Simulation summary

[DFT (r2SCAN)] YScZn2Ga2 (space group P-3m1): volume = 18.7 Å³ per atom
[rVV10] Ti2Sn3S4Se6 (space group P3m1): volume = 24.1 Å³ per atom
[DFT-PBEsol] ZrCu2Sn (space group Fm-3m): volume = 16.2 Å³ per atom
[DFT (r2SCAN)] CsRbLiSb (space group P21/m): volume = 41.4 Å³ per atom
[MACE-MPA-0 (machine-learned potential)] NbTa2W3 (space group P2/m): volume = 17.0 Å³ per atom
[DFT-PBEsol] TaTiMo2 (space group Cmmm): volume = 15.9 Å³ per atom
[DFT-PBEsol] Mg3ZnS4 (space group Cmmm): volume = 17.0 Å³ per atom
[DFT (r2SCAN)] GdAgO2 (space group R-3m): volume = 17.2 Å³ per atom
[PET-OMat-S+D3(BJ) (machine-learned potential)] ZrSn2S5Se (space group P3m1), +1.6% biaxial strain in the (0001) plane: volume = 23.3 Å³ per atom
[optB88-vdW] hcp titanium: volume = 17.0 Å³ per atom [lab value: volume = 17.66 Å³/atom (diffraction)]
[BLYP] A15 trichromium silicide, (111) in-plane biaxial strain of -1%: volume = 11.8 Å³ per atom [lab value: unstrained Cr3Si (Pm-3n): volume = 11.81 Å³/atom (diffraction)]
[r2SCAN+D3(BJ)] Ca2TeF2 (space group Fmmm): volume = 19.2 Å³ per atom